K4CrO4(NO3)2 (P21/c): calculated and measured properties

### Volume
| source | value | notes |
|---|---|---|
| lab | 15.70 Å³/atom | 293 K, diffraction |
| r²SCAN | 15.41 Å³/atom | calculated |